## wurtzite GaAs (P63mc), Fe substituting for Ga, 1 in 18
DFT-PBE results
remark: doubtful: the moment doesn't fit the electron count, so bands are partly filled on this k-mesh
total spin moment m_s of the cell: 4.283 μ_B
maximum spin magnetic moment on a single atom: 3.018 μ_B

## tetragonal SrCuZnGe2 (strontium copper zinc germanide) (I-4m2)
PET-OMat-S (machine-learned potential) results
mean atomic volume: 20 Å3/atom

## rhombohedral iron platinum (FePt) (R-3m)
DFT-PBEsol results
enthalpy of formation: -0.1 eV per atom
measured: FePt (P4/mmm): formation enthalpy -46 kJ/mol (high-temperature direct synthesis calorimetry)

## rhombohedral GaInSeTe (R3m), 2D sheet, 2 monolayers
HSE06@PBE results
remark: doubtful
VBM depth below vacuum: 5.2 eV

## cubic Li-Ca compound Li2Ca (Fd-3m), Vac_{Ca}^{0} defect, 24-atom simulation cell
DFT (LDA) results
average DOS within approximately ±0.4 eV of the Fermi level: 0.735 states/eV per atom

## rutile tin dioxide(100) slab (P42/mnm), film 12.1 angstroms in thickness
DFT-PBEsol results
remark: doubtful: it includes the strain energy of another functional's geometry
surface energy per unit area: 1.3 J/m2

## trigonal In2GaP2As (P3m1), Vac_{Ga}^{0} defect, supercell size: 24 atoms, reference: pure elements
DFT-PBEsol results
remark: doubtful: it includes the strain energy of another functional's geometry
defect formation energy: 3.2 eV

## trigonal Ga2In2SSe3 (P3m1), P_{S} defect, substitution level 1/4
PBE+D3(BJ) results
lattice constant a: 3.866 angstrom
c: 16.02 angstrom
average distance from the dopant site to its 3 nearest neighbors: 2.376 angstrom
change in average atomic volume: -0.724 %

## TiTaCo2Si2 (Pmn21), (100) surface, 3.6 Å film
DFT-PBE results
remark: doubtful: it includes the strain energy of another functional's geometry
surface energy per unit area: 2.3 J/m2

## tetragonal GeSiO4(110) slab (I41md), film 4.3 angstroms in thickness
DFT-PBEsol results
VBM depth below vacuum: 8.7 eV

## EuAl4 (I4/mmm)
DFT (r2SCAN) results
average DOS within approximately ±0.4 eV of the Fermi level: 0.537 states/eV per atom
spin polarisation near the Fermi level: 50.48 %
maximum spin magnetic moment on a single atom: 6.508 μ_B

## rhombohedral MgCdSn2O6 (magnesium cadmium tin oxide) (R3)
SevenNet-0 (machine-learned potential) results
v_t (polycrystal): 2.976 km s⁻¹
elastic Debye temperature θ_D: 427.4 K

## ferroelectric lithium tantalate (R3c)
DFT (r2SCAN) results
mean atomic volume: 11 Å3/atom
measured: volume 10.56 Å³/atom (diffraction)

## orthorhombic zirconium germanate (ZrGeO4) (Cmmm), (100) face, film 13.1 angstroms in thickness
rigid-ion Morse (force field) results
surface energy per unit area: 2.3 J/m2

## trigonal Be2YNbSi2 (beryllium yttrium niobium silicide) (P-3m1), (11-20) face, film 3.7 angstroms in thickness
DFT-PBE results
average DOS within approximately ±0.2 eV of the Fermi level: 0.821 states/eV per atom

## rhombohedral MgAu2TiGe2 (magnesium gold titanium germanide) (R3m), Sb_{Ge} defect (10-fold site), substitution level 1/8
MACE-MPA-0+D3(BJ) (machine-learned potential) results
substitutional energy: 0.0 eV